Computed values

When AuPbO2 (P6_3/mmc) is calculated with PBE, the calculated electronic band gap is 0.00 eV.
When GeBi2Sb2Te7 (P-3m1) is calculated with rev-vdW-DF2, the cell parameter a is 4.345 angstrom, the cell length c is 23.90 angstrom, the calculated density is 6.915 g/cm^3 and the mean distance to the closest neighbouring atom is 3.059 angstrom.
When W3MoS6Se2 (Imm2) (+1% (010) biaxial strain) is calculated with PBE+D3(BJ), the orientationally averaged effective hole mass (harmonic average) is 0.676 m_0, the strain energy is 2.898 meV per atom and the mean in-plane stress σ∥ (positive = tensile) is 2.681 GPa.
When BiCuSeO (P4/nmm) (at 4 GPa) is calculated with PBE, the relative volume change is -4.628 %.
We ran PBEsol on Al2ScN3 (P3m1) (uniaxial strain ε = +3% along [1-100]) and found that its min. optical phonon freq. at Γ (imag. as negative) is 84.49 cm^-1, its average high-frequency dielectric constant is 5.557 and its isotropically averaged refractive index n(λ → ∞) is 2.357.
When trigonal Te (P3_121) (under an applied pressure of 4 GPa) is calculated with PBE+D3(BJ), the min. optical phonon freq. at Γ (imag. as negative) is 80.06 cm^-1.
In the lab, unstrained TiAl (P4/mmm) shows a density of 3.8 g/cm³ (stoichiometric binary). When TiAl (P4/nmm) (+1% uniaxial strain along [110]) is calculated with PBEsol, the cell parameter a is 2.943 angstrom, the cell length c is 7.450 angstrom, the calculated density is 3.853 g/cm^3, the mean distance to the closest neighbouring atom is 2.745 angstrom, the shortest Ti–neighbor distance in the first coordination shell is 2.745 angstrom and the longest Ti–neighbour distance in the first coordination sphere is 2.943 angstrom.
We ran optB88-vdW on Ga5BN4As2 (P3m1) and found that its calculated electronic band gap is 0.00 eV.
When MoSeTe (R3m) (+4.5% shear deformation between [1-100] and [11-20]) is calculated with B3LYP, the calculated electronic band gap is 1.44 eV.
We ran GFN1-xTB (tight binding) on GeSi5 (I-4m2) (-0.75% biaxial strain in the (001) plane) and found that its strain energy is 1.030 meV per atom and its mean in-plane stress σ∥ (positive = tensile) is -0.984 GPa.
As measured, unstrained CaCd2P2 (CaAl2Si2 type, P-3m1) has a density of 4.87 g/cm³ (X-ray density, X-ray diffraction). As measured, unstrained CaCd2P2 (P-3m1) has a = 4.277, c = 7.031 Å (diffraction). When CaCd2P2 (P-3m1) (-2% biaxial strain in the (0001) plane) is calculated with PBEsol, the cell parameter a is 4.167 angstrom, the cell length c is 7.031 angstrom, the calculated density is 5.134 g/cm^3, the mean distance to the closest neighbouring atom is 2.639 angstrom, the shortest Ca–neighbor distance in the first coordination shell is 2.929 angstrom and the longest Ca–neighbour distance in the first coordination sphere is 2.929 angstrom.
When Hf2GeO6 (Immm) is calculated with PBEsol, the effective mass of electrons is 0.50 m_0.
We ran LDA+SOC on Ba4Bi2PN (Amm2) (remark: doubtful: it includes the strain energy of another functional's geometry) and found that its E_form is -0.73 eV atom⁻¹.
We ran PBE on Mg5MnSe2Te4 (Cm) and found that its effective mass of electrons is 1.40 m_0.
When Ni2Zn2SbAs (P4mm) (-1.5% [001] uniaxial strain, lateral dimensions fixed) is calculated with PET-OMat-S (machine-learned potential) (remark: without LO-TO splitting), the highest phonon wavenumber at q = 0 (without LO–TO splitting) is 232 cm^-1.
When ordered In0.75Al0.25N (P3m1) is calculated with PBEsol, the calculated density is 6.243 g/cm^3, the mean distance to the closest neighbouring atom is 2.051 angstrom, the cell parameter a is 3.425 angstrom, the cell length c is 11.19 angstrom and the N-site bond length averaged over the 4 nearest neighbours is 2.100 angstrom.
We ran RPBE on YAlN2 (R-3m) and found that its calculated electronic band gap is 0.85 eV.
When ScGaAl2Se6 (R3) is calculated with r²SCAN, the effective mass of electrons is 0.41 m_0.
We ran PBEsol on HfZr2TiO8 (C222) (+1% (001) biaxial strain) and found that its strain energy is 1.371 meV per atom and its mean in-plane stress σ∥ (positive = tensile) is 1.810 GPa.
We ran SevenNet-l3i5 (machine-learned potential) on MgCdZnTe3 (P3m1) (-0.5% (0001) biaxial strain) and found that its atomic volume is 33.2 Å³ per atom.
When InGaSeTe (R3m) (-2% (0001) biaxial strain) is calculated with LDA, the min. optical phonon freq. at Γ (imag. as negative) is 42.06 cm^-1.
We ran PBE+U on Mn3Al2Ge4O14 (P321) and found that its atomic volume is 11.6 Å³ per atom.
Experiment gives InP (F-43m) a highest zone-centre phonon of 304 cm⁻¹ (at room temperature, by Raman scattering, on a single crystal). We ran PBEsol on InP (+2.4% (001) biaxial strain) (remark: without LO-TO splitting) and found that its highest phonon wavenumber at q = 0 (without LO–TO splitting) is 289 cm^-1.
When ilmenite-type KSbO3 is calculated with PBE0@PBE, the calculated direct band gap is 5.124 eV.
We ran PBEsol on Ga3AlN4 (Pm) (Pm order with 33% unlike pairs) and found that its energy measured from that of the Pm ordering with an unlike-pair fraction of 38% is 0.191 meV per atom.
When rock-salt HfC (Fm-3m) is calculated with revPBE, the electronic DOS in a window of about ±0.2 eV centered on the Fermi energy is 0.141 states/eV per atom.
We ran HSE06 on PbAl2ZrSe6 (I-42m) and found that its calculated direct band gap is 0.433 eV.
We ran PET-OMAD-S (machine-learned potential) on ordered Sn1.5Si0.5Pb3 (R3m) and found that its E_form is 0.25 eV atom⁻¹.
When Ba2ZrTiO6 (P4/mmm) (space group Pmm2 prior to optimization) is calculated with SevenNet-l3i5+D3(BJ) (machine-learned potential), the E_form is -3.24 eV atom⁻¹.
We ran MACE-MPA-0 (machine-learned potential) on Pa3Sb4 (I-43d) (-1% uniaxial strain along [110]) and found that its strain energy is 0.867 meV per atom and its stress along the uniaxial loading direction (positive for tension) is -1.039 GPa.
When HfTiNb2N4 (P2/m) (-0.75% (001) biaxial strain) is calculated with r²SCAN, the atomic volume is 10.6 Å³ per atom.
In experiments on ZnTe (P63mc), a = 4.31, c = 7.09 Å (wurtzite, 298 K). In experiments on ZnTe (zincblende, F-43m), the density is 5.636 g/cm³. We ran PBE on wurtzite ZnTe and found that its calculated density is 5.426 g/cm^3, its mean distance to the closest neighbouring atom is 2.675 angstrom, its cell parameter a is 4.360 angstrom, its cell length c is 7.175 angstrom and its Zn-site bond length averaged over the 4 nearest neighbours is 2.677 angstrom.